## BiAlTe3 [P21/m, monoclinic]
PET-OMAD-S (machine-learned potential) results
remark: without LO-TO splitting
ω_max(Γ): 284 cm^-1

## Co2PtNiAlSi [I212121, orthorhombic]
PBEsol results
density of states within about 0.4 eV of the Fermi energy: 0.998 states/eV per atom
highest zone-center phonon frequency of the computed cell: 436.0 cm^-1
ΔE_mix vs. P-4m2 Co2PtNiSi2 and P-4m2 Co2PtNiAl2: -8.940 meV/atom

## LiMg2GaS4 [I-42m, tetragonal]
r²SCAN results
calculated band gap: 3.86 eV

## K2MgBrClI2 [Immm]
r2SCAN+D4 results
low-frequency dielectric constant: 7.9

## Al6PAs4Sb [P3m1, trigonal]
mTASK results
electron effective mass: 0.37 m_e

## Cd2ZnS2Te [P3m1, trigonal]
PET-OMat-S (machine-learned potential) results
remark: without LO-TO splitting
ω_max(Γ): 282 cm^-1

## Ru3LiSi2 [P4/mmm]
PBEsol results
formation enthalpy: -0.39 eV/atom

## NaAg3HfS4 [P-43m, cubic]
optB88-vdW results
harmonic mean of the directional hole effective masses: 0.789 m_e

## tetragonal YNbO4
r²SCAN results
calculated band gap: 4.33 eV
measured: YNbO4 (C2/c): band gap 4.1 eV (powder, absorption edge and luminescence excitation)

## anatase TiO2, (100) in-plane biaxial strain of -1%
rigid-ion Morse (force field) results
volume per atom: 11.3 Å^3/atom
measured: unstrained TiO2 (I41/amd): volume 11.36 Å³/atom (diffraction)

## MoMnFeAl [P4mm, tetragonal], (100) in-plane biaxial strain of +3.6%
PBEsol results
lowest Γ-point phonon frequency excluding acoustic modes (imaginary reported as negative): 79.86 cm^-1

## TiCoRuCu [F-43m, cubic]
PBEsol+DMFT results
largest paramagnetic-state d-shell local moment at long times: 0.400 Bohr magnetons
largest instantaneous d-electron local moment: 1.576 Bohr magnetons
quasiparticle mass renormalisation: 1.337